Computed values

Compound, Space group, Theory, Cell volume per atom [A^3/atom], observed
ZnNiGeO4, #63, r2SCAN+U, 11, -
La5Ag2Al, I4/mcm, DFT-r2SCAN, 30, -
Hf2Ni2Pd, #127, DFT-r2SCAN, 16, -
EuY2Se3, #164, r2SCAN+rVV10, 25, -
Mg2Ni2Zn, #127, DFT-r2SCAN, 15, -
Ag2Ir2O7, #227, DFT-r2SCAN, 12, -
Ba2TeSe5, #8, r2SCAN+rVV10, 31, -
MgCo3B2, P6/mmm, DFT-r2SCAN, 10, -
Y6NiSe5, #12, DFT-r2SCAN, 24, -
TiMn2Ga4, #139, DFT-r2SCAN, 15, -
Cs2Pr2PaSe6, #12, r2SCAN+rVV10, 37, -
FePd4Pt4, #139, DFT-r2SCAN, 15, -
Sr2AmVO6, #225, DFT-r2SCAN, 14, -
BiAuOS, #4, DFT-r2SCAN, 22, -
MnIr5Al6, #65, DFT-r2SCAN, 13, -
RbMn3(CO3)4, R32, r2SCAN+U, 12, -
Rb2PdTe3O12, #166, DFT-r2SCAN, 14, -
Mn6Fe6GeSi3, #166, DFT-r2SCAN, 11, -
Y2FeIrO7, #74, r2SCAN+U, 12, -
Cu4Si, Imma, DFT-r2SCAN, 12, -
Ru, #166, DFT-r2SCAN, 14, Ru (P63/mmc): volume 13.55 Å³/atom (diffraction)
CeAc3N4, #31, DFT-r2SCAN, 20, -
Rb2Li2CoO4, P-1, r2SCAN+U, 15, -
La(HCO2)3, R3m, DFT-r2SCAN, 11, -
Sc6C2NS2, C2/m, DFT-r2SCAN, 16, -
La6Bi3As2Te, #12, r2SCAN+rVV10, 33, -
MnRuPtAl, #216, DFT-r2SCAN, 14, -
TlPb2Cl5, #14, r2SCAN+rVV10, 27, volume 27.68 Å³/atom (diffraction)
ScNb3(PO4)6, R3, DFT-r2SCAN, 14, -
Li2RaP2, I4/mmm, DFT-r2SCAN, 21, -
Sr2AgZn4Si3, #115, DFT-r2SCAN, 19, -
Y2Sc3S7, #12, DFT-r2SCAN, 20, -